crystal & symmetry & method & V/N [Å³/atom] & observed \\
\hline
HfTiAlB$_6$ & P$\bar{6}$m2 & r²SCAN+rVV10 & 8.9 & - \\
AlTa$_3$O$_6$ & P6$_3$22 & r²SCAN & 10.9 & - \\
SrMgCd$_2$O$_4$ & Pmn2$_1$ & r²SCAN & 16.0 & - \\
UMn$_2$ & Fd$\bar{3}$m & r²SCAN & 16.3 & volume 15.28 Å³/atom (diffraction) \\
SmBiAl$_2$Mo$_2$O$_{12}$ & Pc & r²SCAN+U & 11.4 & - \\
Be$_6$GeSi$_4$O$_{12}$ & I$\bar{4}$3m & r²SCAN & 9.9 & - \\
YB2C4 & Cmmm & r²SCAN & 10.2 & - \\
AgScSe$_2$ & R$\bar{3}$m & r²SCAN & 22.0 & - \\
Ra$_3$Ti$_2$SnO$_9$ & P$\bar{3}$m1 & HSE & 13.5 & - \\
YWN3 & R3c & r²SCAN & 12.2 & - \\
Be$_4$SnAs$_{11}$ & C2/m & r²SCAN & 21.3 & - \\
TmRe$_2$ & P6$_3$/mmc & r²SCAN & 18.1 & - \\
GaSb & Pbcm & r²SCAN+rVV10 & 25.1 & - \\
Ag$_3$Zn$_2$Ga & P$\bar{3}$m1 & r²SCAN & 15.9 & - \\
TlCoO$_3$ & Pnma & r²SCAN+U & 10.3 & - \\
YTiSbO6 & Pna21 & r²SCAN & 11.7 & - \\